Calculated properties

WC run on Ir2AgCuAl12 (P3m1), at 15 GPa finished: theoretical bandgap energy = 0.0 eV
GGA-PBE run on rhombohedral Ba6SrV10 (No. 166) finished: formation energy = 0.7 eV/atom
PBE0 run on Ge7Si3 (R3m) finished: theoretical bandgap energy = 1.5 eV
MEAM (force field) run on PdNi (C2/m) finished: bulk modulus B = 188 GPa
PBEsol0 run on SnS2, two-dimensional (2D) nanosheet, uniaxially strained by +4% along a shortest lattice vector finished: theoretical lowest direct bandgap = 3.331 eV
PBE+D3(BJ) run on trigonal MgGeN2 (No. 156), biaxially strained by -2.25% in the (0001) plane finished: cell volume per atom = 12 Å³/atom
RPBE run on BeO (F-43m) finished: cell volume per atom = 7 Å³/atom; vs lab value: BeO (P63mc): volume = 6.90 Å³/atom (diffraction)
GGA-PBEsol run on Sn2HfTiO6 (Amm2), -2.4% uniaxial strain along [001] finished: cell volume per atom = 13 Å³/atom
EAM (force field) run on trigonal CoAg (No. 164) (remark: without LO-TO splitting) finished: top zone-centre optical mode = 279 1/cm
PBE+D3(BJ) run on Al8Te2Se5S (Pm) finished: formation energy = -0.6 eV/atom
GGA-PBE run on monoclinic ordered In0.25Ga0.25Al0.5Sb (No. 6) finished: mass density = 4.762 g/cm3, average nearest-neighbor distance ⟨dNN⟩ = 2.711 Å, a-axis lattice constant = 7.346 Å, b = 4.462 Å, lattice parameter c = 7.718 Å, ∠(a, c) of the conventional cell = 90.04 degrees
r2SCAN meta-GGA run on SrCuNiF6 (P-31c) finished: magnetization M = 0.1 μ_B/atom
SevenNet-0 (machine-learned potential) run on tetragonal IrNi3CuAl5 (No. 99) finished: cell volume per atom = 13 Å³/atom
GGA-PBEsol run on hexagonal TiS (No. 187), under uniaxial strain of +2% in the [0001] direction finished: cell volume per atom = 14 Å³/atom; vs lab value: unstrained TiS (R-3m): volume = 14.86 Å³/atom (diffraction)
DFT-LDA run on trigonal ordered WSe0.5Te1.5 (No. 164) (remark: doubtful) finished: conduction-band effective mass = 0.55 mₑ
WC run on T2-Ta5B2Si (I4/mcm) finished: density of states within about 0.4 eV of the Fermi energy = 0.355 states/eV per atom
HSE06@PBE run on Ta3N5 (Cmcm), -3% biaxial strain in the (001) plane finished: theoretical lowest direct bandgap = 2.664 eV
HSE06 hybrid DFT run on orthorhombic InB3N4 (No. 38) finished: theoretical bandgap energy = 0.9 eV
GGA-PBEsol run on tetragonal Pb4FeRuTa2O12 (No. 139), under uniaxial strain of -2% in the [100] direction finished: lattice parameter c = 16.13 Å, mass density = 10.10 g/cm3, average nearest-neighbor distance ⟨dNN⟩ = 2.109 Å, shortest bond length from Pb to its first coordination sphere = 2.645 Å, maximum distance from Pb to its first-shell neighbors = 3.015 Å, average strain perpendicular to the loading direction = 0.707 %
PBE0 run on orthorhombic perovskite KNbO3, biaxially strained by -2.25% in the (100) plane (remark: doubtful: it includes the strain energy of another functional's geometry) finished: E_strained − E_unstrained = 18.20 meV per atom
WC run on Heusler FeCo2Si (remark: doubtful) finished: density of states within about 0.2 eV of the Fermi energy = 0.907 states/eV per atom, spin polarisation near the Fermi level = -58.54 %
PBE+U run on tetragonal Tl2Co2O3 (No. 96) finished: cell volume per atom = 16 Å³/atom
GGA-PBE run on cubic PdCuPtSn (No. 216), at the lattice parameters of AgCuPtSn finished: density of states within about 0.2 eV of the Fermi energy = 0.436 states/eV per atom, Fermi-surface average of vF = 8.105 10⁵ m/s
MACE-MPA-0 (machine-learned potential) run on rock-salt SrO (Fm-3m) finished: cell volume per atom = 18 Å³/atom; vs lab value: volume = 17.18 Å³/atom (diffraction)